LiCdInSe3 (space group Cm), (010) surface, 8.4 Å film
functional: DFT-PBEsol
surface energy: 0.37 J/m²

orthorhombic Ta₃B₄ (space group Immm, no. 71), Bi substitutional on Ta (Bi_Ta) (7-fold site), 1/15 substitution
functional: vdW-DF3-opt1
remark: doubtful: it includes the strain energy of another functional's geometry
substitution energy E_sub: 7.41 eV

Sn2S3Te (space group P3m1), neutral S vacancy (site 4 of 6), 48-atom cell, from the pure elements
functional: PET-MAD-S 1.6 (machine-learned potential)
remark: doubtful: it includes the strain energy of another functional's geometry
defect formation enthalpy ΔHf: 1.91 eV

SnHgS2 (space group P-1), (010) surface, 10.4 Å film
functional: DFT-HSE06
calculated Eg: 0.00 eV

In7GaP4As4 (space group Pmm2), neutral P interstitial, 32-atom cell
functional: MVS
remark: doubtful
calculated maximum bandgap in the neighbourhood of the Fermi energy: 0.448 eV

orthorhombic Zn₂SnSiN₄ (space group Pmn2₁, no. 31), Ga substitutional on Si (Ga_Si), 1/4 substitution
functional: DFT-HSE06
calculated maximum bandgap in the neighbourhood of the Fermi energy: 2.325 eV
calculated ε(lowest unoccupied) − ε(highest occupied): 0.000 eV

tetragonal YSc₂Pt₉ (space group P4/mmm, no. 123), neutral Pt vacancy defect (Vac_Pt) (site 4 of 4), 24-atom simulation cell
functional: r2SCAN+D3(BJ)+SOC
N(E) within ~0.4 eV of EF: 0.599 states/eV per atom

tetragonal NaGaO₂ (sodium metagallate) (space group I4̄2d, no. 122)
functional: DFT-r2SCAN
V/N: 12.9 Å^3/atom
measured: NaGaO2 (Pna21): volume 13.12 Å³/atom (diffraction)

tetragonal Y₂Pt₃CuGa₄ (space group P4̄m2, no. 115)
functional: BEEF-vdW
N(E) within ~0.4 eV of EF: 0.540 states/eV per atom

Cu₇Zn₂, (101̄0)-cut slab, ca. 12 Å thick, outermost copper exchanged for silver
functional: DFT-PBEsol
N(E) within ~0.2 eV of EF: 0.356 states/eV per atom

rhombohedral In₃Al₄AsSb₆ (space group R3m, no. 160), neutral In vacancy defect (Vac_In) (next to 1 As and 3 Sb), pure-element reservoirs, 42-atom supercell
functional: DFT (LDA)
remark: doubtful: it includes the strain energy of another functional's geometry
defect formation enthalpy ΔHf: 2.37 eV

rhombohedral Y₄PtZn₂Al(112̄0) surface (space group R3̄m, no. 166), thickness t = 9.9 Å
functional: r2SCAN+SOC
N(E) within ~0.2 eV of EF: 0.690 states/eV per atom